Computed values

Formula  Space group  System  observed  Functional  Remark  Result
Cs2HgTe2  Pbam, #55  -  -  DFT (PBEsol)  -  arithmetic mean of the Voigt and Reuss shear moduli 4.71 GPa; Hill Young's modulus E_H 12.31 GPa; Poisson's ratio (Voigt–Reuss–Hill average) 0.307; aggregate compressional wave velocity V_P 1.821 km s⁻¹; speed of sound (shear waves, polycrystal) 0.960 km s⁻¹
Ga2Al3P4As  R3m, #160  -  -  PET-OMAD-S (machine-learned potential)  -  arithmetic mean of the Voigt and Reuss shear moduli 41.56 GPa; Hill Young's modulus E_H 105.8 GPa; elastic stiffness c11 142.0 GPa; elastic stiffness c12 50.16 GPa; elastic stiffness c13 40.78 GPa; elastic stiffness c33 151.3 GPa
InGa3AsSb3  R3m, #160  -  -  PET-OMAD-S (machine-learned potential)  -  arithmetic mean of the Voigt and Reuss shear moduli 25.71 GPa; Hill Young's modulus E_H 65.67 GPa; elastic stiffness c11 87.94 GPa; elastic stiffness c12 31.48 GPa; elastic stiffness c13 27.34 GPa; elastic stiffness c33 94.08 GPa
Zr2TiSiO8  I-4m2, #119  -  -  SevenNet-l3i5 (machine-learned potential)  -  arithmetic mean of the Voigt and Reuss shear moduli 65.35 GPa; Hill Young's modulus E_H 176.3 GPa; elastic stiffness c11 327.8 GPa; elastic stiffness c12 88.55 GPa; elastic stiffness c13 137.6 GPa; elastic stiffness c33 390.8 GPa
PbGeSi14  P-42m, #111  -  -  PET-MAD-S 1.6 (machine-learned potential)  -  arithmetic mean of the Voigt and Reuss shear moduli 48.81 GPa; Hill Young's modulus E_H 121.6 GPa; elastic stiffness c11 127.5 GPa; elastic stiffness c12 55.53 GPa; elastic stiffness c13 55.86 GPa; elastic stiffness c33 128.2 GPa
Zr4Al2CN  P-3m1, #164  -  -  PET-OMat-S (machine-learned potential)  -  arithmetic mean of the Voigt and Reuss shear moduli 82.96 GPa; Hill Young's modulus E_H 203.4 GPa; elastic stiffness c11 232.9 GPa; elastic stiffness c12 75.69 GPa; elastic stiffness c13 67.16 GPa; elastic stiffness c33 227.3 GPa
La4SbP3  Pm-3m  -  -  DFT (PBE)  doubtful  arithmetic mean of the Voigt and Reuss shear moduli 40.03 GPa; Hill Young's modulus E_H 100.0 GPa; elastic stiffness c11 152.2 GPa; elastic stiffness c12 23.65 GPa; elastic stiffness c44 28.87 GPa; Poisson's ratio (Voigt–Reuss–Hill average) 0.249
cubic Mg2Sn  -  -  shear modulus = 34.2 GPa (single crystal, isotropic average of measured single-crystal elastic constants), C11 = 82.4 GPa, C12 = 20.8 GPa, C44 = 36.6 GPa  DFT (PBEsol)  -  arithmetic mean of the Voigt and Reuss shear moduli 28.35 GPa; Hill Young's modulus E_H 70.12 GPa; elastic stiffness c11 76.87 GPa; elastic stiffness c12 28.16 GPa; elastic stiffness c44 31.37 GPa; Poisson's ratio (Voigt–Reuss–Hill average) 0.237
InAl3O6  R-3, #148  -  -  SevenNet-l3i5 (machine-learned potential)  -  arithmetic mean of the Voigt and Reuss shear moduli 99.41 GPa; Hill Young's modulus E_H 249.6 GPa; elastic stiffness c11 376.0 GPa; elastic stiffness c12 131.5 GPa; elastic stiffness c13 63.12 GPa; elastic stiffness c33 291.6 GPa
Zn4HfSnO8  P2/m, #10  -  -  SevenNet-l3i5 (machine-learned potential)  -  arithmetic mean of the Voigt and Reuss shear moduli 57.13 GPa; Hill Young's modulus E_H 152.0 GPa; Poisson's ratio (Voigt–Reuss–Hill average) 0.330; aggregate compressional wave velocity V_P 5.785 km s⁻¹; speed of sound (shear waves, polycrystal) 2.914 km s⁻¹; Θ_D (elastic) 423.7 K
ScIn2GaO6  R-3, #148  R-3 configuration, 100% heteroatomic pairs  -  SevenNet-0+D3(BJ) (machine-learned potential)  -  arithmetic mean of the Voigt and Reuss shear moduli 61.40 GPa; Hill Young's modulus E_H 164.5 GPa; highest zone-center phonon frequency of the computed cell 630.5 1/cm; configurational energy (R3 ordering taken as zero) 4.012 meV/atom; Poisson's ratio (Voigt–Reuss–Hill average) 0.340; aggregate compressional wave velocity V_P 6.425 km s⁻¹
BiRuFe2O6  R3  -  -  SevenNet-l3i5 (machine-learned potential)  -  arithmetic mean of the Voigt and Reuss shear moduli 39.48 GPa; Hill Young's modulus E_H 108.1 GPa; elastic stiffness c11 208.5 GPa; elastic stiffness c12 126.8 GPa; elastic stiffness c13 105.5 GPa; elastic stiffness c33 163.2 GPa
MnFe2Pt3  P4/mmm, #123  -  -  PET-OMat-S (machine-learned potential)  -  arithmetic mean of the Voigt and Reuss shear moduli 74.36 GPa; Hill Young's modulus E_H 197.0 GPa; elastic stiffness c11 308.4 GPa; elastic stiffness c12 92.31 GPa; elastic stiffness c13 157.4 GPa; elastic stiffness c33 257.4 GPa
MgHgSeTe  P3m1, #156  -  -  PET-MAD-S 1.6 (machine-learned potential)  -  arithmetic mean of the Voigt and Reuss shear moduli 11.64 GPa; Hill Young's modulus E_H 31.84 GPa; elastic stiffness c11 55.76 GPa; elastic stiffness c12 33.96 GPa; elastic stiffness c13 27.27 GPa; elastic stiffness c33 74.44 GPa
antifluorite Mg2Si  -  -  shear modulus = 47.6 GPa (Voigt average from measured stiffnesses), Young's modulus = 120 GPa (antifluorite), C11 = 121 GPa (single crystal, 298 K, adiabatic), C12 = 22 GPa, C44 = 46 GPa, Poisson's ratio = 0.18  PET-OMAD-S (machine-learned potential)  -  arithmetic mean of the Voigt and Reuss shear moduli 40.95 GPa; Hill Young's modulus E_H 97.18 GPa; elastic stiffness c11 107.3 GPa; elastic stiffness c12 23.81 GPa; elastic stiffness c44 40.43 GPa; Poisson's ratio (Voigt–Reuss–Hill average) 0.186
MgZnAl4O8  F-43m, #216  -  -  SevenNet-l3i5 (machine-learned potential)  -  arithmetic mean of the Voigt and Reuss shear moduli 94.48 GPa; Hill Young's modulus E_H 242.6 GPa; elastic stiffness c11 263.7 GPa; elastic stiffness c12 148.8 GPa; elastic stiffness c44 131.8 GPa; Poisson's ratio (Voigt–Reuss–Hill average) 0.284
CaTi2Pb2  P4/nmm, #129  -  -  MACE-MPA-0 (machine-learned potential)  doubtful: it relaxed to a cell whose proportions differ from the given one's by over 8%  arithmetic mean of the Voigt and Reuss shear moduli 12.70 GPa; Hill Young's modulus E_H 35.08 GPa; elastic stiffness c11 52.27 GPa; elastic stiffness c12 50.65 GPa; elastic stiffness c13 36.90 GPa; elastic stiffness c33 94.32 GPa
Fe4N  Pm-3m, #221  -  Young's modulus = 159 GPa (γ')  DFT (PBE)  doubtful  arithmetic mean of the Voigt and Reuss shear moduli 49.84 GPa; Hill Young's modulus E_H 139.2 GPa; elastic stiffness c11 329.4 GPa; elastic stiffness c12 171.8 GPa; elastic stiffness c44 36.35 GPa; Poisson's ratio (Voigt–Reuss–Hill average) 0.397
TiWSi4  Amm2, #38  -  -  MACE-MPA-0 (machine-learned potential)  doubtful: it relaxed to a cell whose proportions differ from the given one's by over 8%  arithmetic mean of the Voigt and Reuss shear moduli 71.94 GPa; Hill Young's modulus E_H 184.5 GPa
hexagonal diamond Si  -  -  Si (Fd-3m): shear modulus = 66.2 GPa, Young's modulus = 161 GPa (polycrystal, approximate value), microindentation hardness = 1150 kgf/mm², or 11.28 GPa; Si (phase not stated): Poisson's ratio = 0.22 (single crystal, listed for {111} silicon)  GFN1-xTB (tight binding)  -  arithmetic mean of the Voigt and Reuss shear moduli 44.85 GPa; Hill Young's modulus E_H 114.0 GPa; energy relative to the diamond cubic phase 17.49 meV/atom; Poisson's ratio (Voigt–Reuss–Hill average) 0.271; empirically predicted hardness H_V 6.773 GPa
Ge3Sn3N8  P-6, #174  -  -  PET-OMat-S (machine-learned potential)  -  arithmetic mean of the Voigt and Reuss shear moduli 50.98 GPa; Hill Young's modulus E_H 129.5 GPa; elastic stiffness c11 151.4 GPa; elastic stiffness c12 68.46 GPa; elastic stiffness c13 37.37 GPa; elastic stiffness c33 268.0 GPa
tiemannite (HgSe)  -  -  shear modulus = 14.8 GPa (isotropic average of measured elastic constants), C11 = 61 GPa (300 K), C12 = 43.1 GPa (at 300 K, by pulse-echo sound-velocity measurements), C44 = 22.7 GPa (zinc blende, 292 K, ultrasound), Poisson's ratio = 0.361 (isotropic average of measured elastic constants)  MACE-MPA-0 (machine-learned potential)  -  arithmetic mean of the Voigt and Reuss shear moduli 13.29 GPa; Hill Young's modulus E_H 35.90 GPa; elastic stiffness c11 48.88 GPa; elastic stiffness c12 35.49 GPa; elastic stiffness c44 20.98 GPa; Poisson's ratio (Voigt–Reuss–Hill average) 0.350
TaNbN2  P-6, #174  -  -  PET-MAD-S 1.6 (machine-learned potential)  -  arithmetic mean of the Voigt and Reuss shear moduli 167.4 GPa; Hill Young's modulus E_H 415.2 GPa; elastic stiffness c11 467.3 GPa; elastic stiffness c12 205.3 GPa; elastic stiffness c13 116.4 GPa; elastic stiffness c33 585.6 GPa
MnMg2S3  I-4m2, #119  -  -  MACE-MPA-0 (machine-learned potential)  -  arithmetic mean of the Voigt and Reuss shear moduli 15.25 GPa; Hill Young's modulus E_H 41.72 GPa; highest zone-center phonon frequency of the computed cell 342.4 1/cm; Poisson's ratio (Voigt–Reuss–Hill average) 0.368; aggregate compressional wave velocity V_P 5.487 km s⁻¹; speed of sound (shear waves, polycrystal) 2.506 km s⁻¹